{"compound": "Zn2TaN3", "space_group": "Cmc21", "method": "r2SCAN50", "V/N [Å³ per atom]": 12}
{"compound": "ordered AlP0.4As0.6", "space_group": "I-4m2", "system": "at 3 GPa", "method": "PET-MAD-S 1.6 (machine-learned potential)", "V/N [Å³ per atom]": 21}
{"compound": "Bi2O2Se", "space_group": "I4/mmm", "method": "PBEsol", "lattice parameter a [Å]": 3.874, "length of lattice vector c [Å]": 12.15, "density ρ [g/cc]": 9.635, "mean distance to the closest neighbouring atom [Å]": 2.504, "minimum first-shell distance around Se [Å]": 3.261, "maximum distance from Se to its first-shell neighbors [Å]": 3.874, "measured": "a = 3.88, c = 12.16 Å (tetragonal layered)"}
{"compound": "Ba2NiHg", "space_group": "R3m", "method": "PET-OMat-S (machine-learned potential)", "bulk modulus B [GPa]": 19}